BEEF-vdW predicts that B4AlP3As2 [Imm2] has an atomic volume of 14.3 A^3/atom.

GGA-PBEsol predicts that WFe5Al4 [P4/mmm] has an atomic volume of 11.8 A^3/atom.

r²SCAN gives Y4Ag3Zn [P4/mmm] an atomic volume of 23.5 A^3/atom.

GGA-PBEsol predicts that ZrHf2Ta2Co [I-4m2] has an atomic volume of 18.1 A^3/atom.

GGA-PBEsol gives Rh2Al2Ge [C2/m] an atomic volume of 15.3 A^3/atom.

HSE predicts that BaSr3S4 [P4/mmm] has an atomic volume of 29.0 A^3/atom.

r²SCAN gives TaNbPd6 [P-6m2] an atomic volume of 15.3 A^3/atom.

r2SCAN+D3(BJ) gives Ca2MnRe3O16 [Cm] an atomic volume of 15.5 A^3/atom.

SevenNet-0+D3(BJ) (machine-learned potential) predicts that Ba3ZnN2O [P4/mmm] has an atomic volume of 22.1 A^3/atom.

HSE gives Cu4SiGeSe6 [Cm] an atomic volume of 21.4 A^3/atom.

SevenNet-l3i5 (machine-learned potential) predicts that Ti2VFe [P4/mmm] has an atomic volume of 14.0 A^3/atom.

GGA-PBEsol gives Ti4N [Cmmm] an atomic volume of 14.2 A^3/atom.

r²SCAN predicts that Sn7Si5 [Cm] has an atomic volume of 30.8 A^3/atom.

rev-vdW-DF2 predicts that Sb4As2TeS3 [Cm] has an atomic volume of 25.9 A^3/atom.

GGA-PBEsol predicts that BiPS [Pnma] has an atomic volume of 21.8 A^3/atom.

SevenNet-0 (machine-learned potential) predicts that SrLaPd2As2 [P-3m1] has an atomic volume of 23.4 A^3/atom.

PET-MAD-S 1.6 (machine-learned potential) predicts that RuPb2 [P4_2/mnm] has an atomic volume of 26.3 A^3/atom.

GGA-PBEsol gives SrMgPd2 [R-3m] an atomic volume of 22.6 A^3/atom.

GGA-PBEsol gives Co2Ni [I4/mmm] an atomic volume of 10.4 A^3/atom.

OFR2 gives HfNb2Ir9 [P-3m1] an atomic volume of 14.8 A^3/atom.

PET-OMAD-S+D3(BJ) (machine-learned potential) gives Na4BaAs2 [R-3m] an atomic volume of 24.8 A^3/atom.

r²SCAN gives ScCrW4 [Cm] an atomic volume of 15.8 A^3/atom.

GGA-PBEsol predicts that LaCu3Ge2 [P6_3/mmc] has an atomic volume of 16.8 A^3/atom.

GGA-PBEsol predicts that Y2Au3Si [Pmm2] has an atomic volume of 20.3 A^3/atom.

r²SCAN gives PbBiPO5 [P-1] an atomic volume of 15.3 A^3/atom.

GGA-PBEsol predicts that Rh2Si [Pnma] has an atomic volume of 12.9 A^3/atom.

BEEF-vdW gives La4InSnGe4 [P4/m] an atomic volume of 27.0 A^3/atom.

LDA gives Mg6ZnGa2 [P-62m] an atomic volume of 18.6 A^3/atom.

OFR2 gives Ba3SrTa2O9 [P-3m1] an atomic volume of 15.4 A^3/atom. As measured, Ba3SrTa2O9 (P63/mmc) has a volume of 16.34 Å³/atom (diffraction).

HSE12s predicts that Ta5Te4 [I4/m] has an atomic volume of 21.3 A^3/atom.

SevenNet-l3i5 (machine-learned potential) gives Mg5Zr4 [I4/mmm] an atomic volume of 23.1 A^3/atom.

HSE gives GeSi2 [P2_1/m] an atomic volume of 21.0 A^3/atom.